Calculated properties

compound  symmetry  system  theory  remark  result  observed
alpha-Ti  P63/mmc  at 6 GPa  RPBE  -  bulk resistivity × MFP, basal plane 12.51 10⁻¹⁶ Ω m²; (ρλ)_c 9.778 10⁻¹⁶ Ω m²  -
ScInN2  P3m1, no. 156  -1% equibiaxial strain in (0001)  DFT-PBEsol  -  transverse wave speed cT in a polycrystalline solid 2.978 km s⁻¹; ΘD (elastic) 407.6 K  -
InCu2Sb  P-6m2  -  DFT-PBEsol  -  resistivity ρ at 300 K 7.1 μΩ cm  -
TaWC  P3m1, no. 156  -  PET-OMAD-S (machine-learned potential)  -  bulk modulus 276 GPa  -
layered perovskite Sr2TiO4  -  -3% equibiaxial strain in (001)  DFT-PBE  doubtful  CBM effective mass 0.56 m₀  -
L12 NbRh3  -  -  PET-MAD-S 1.6 (machine-learned potential)  -  mean atomic volume 14.5 A^3/atom  volume = 14.34 Å³/atom (diffraction)
W2Mo  P-3m1, no. 164  -  DFT (r2SCAN)  -  electronic DOS in a window of about ±0.2 eV centered on the Fermi energy 0.442 states/eV per atom; ⟨vF⟩ 8.357 10⁵ m/s; direction-averaged Drude plasma frequency 7.824 eV; in-plane Drude plasma frequency 7.782 eV; Drude ħω_p (c-axis component) 7.907 eV; ⟨ρλ⟩ (orientational average) 7.781 10⁻¹⁶ Ω m²  -
cubic CdTe  -  biaxially strained by +3.6% in the (001) plane, cell otherwise fixed  MACE-MPA-0 (machine-learned potential)  -  strain-induced change in total energy 20.20 meV per atom; average in-plane normal stress (+ tensile, − compressive) 2.325 GPa  -
rock-salt BaS  Fm-3m  -  revTPSS  -  mean atomic volume 33.0 A^3/atom  volume = 32.58 Å³/atom (diffraction)
VMoSi  F-43m  -  PET-OMat-S (machine-learned potential)  -  formation energy from the elements 0.43 eV atom⁻¹  -
2H-AlP  -  -  PET-OMAD-S (machine-learned potential)  -  second-order elastic constant C44 33.35 GPa; ν_VRH 0.290; Vickers hardness predicted by an empirical model 6.077 GPa; speed of sound (longitudinal, polycrystalline) 7.606 km s⁻¹; transverse wave speed cT in a polycrystalline solid 4.139 km s⁻¹; ΘD (elastic) 502.4 K  AlP (F-43m): Debye temperature = 687 K (300 K); AlP (zincblende, F-43m): Knoop hardness = 500 kgf/mm²
CsCl-type RhAl  -  -  DFT-PBE  -  Hill-averaged shear modulus GH 90.85 GPa; Hill-averaged Young's modulus 236.0 GPa; second-order elastic constant C11 288.1 GPa; second-order elastic constant C12 149.5 GPa; second-order elastic constant C44 108.9 GPa; ν_VRH 0.299  -
body-centered cubic Mo  -  -  DFT (r2SCAN)  -  mean atomic volume 15.6 A^3/atom  volume = 15.59 Å³/atom (diffraction)
HfNbC2  P4/mmm, no. 123  -  optB86b-vdW  -  mean atomic volume 11.8 A^3/atom  -
Cu2RhAg  P3m1, no. 156  -  DFT-PBEsol  -  bulk modulus 177 GPa  -
Hf3VN4  Pm-3m, no. 221  -  PET-OMat-S (machine-learned potential)  not the ground state  Hill-averaged shear modulus GH 144.9 GPa; Hill-averaged Young's modulus 365.7 GPa; second-order elastic constant C11 543.2 GPa; second-order elastic constant C12 112.0 GPa; second-order elastic constant C44 110.5 GPa; ν_VRH 0.262  -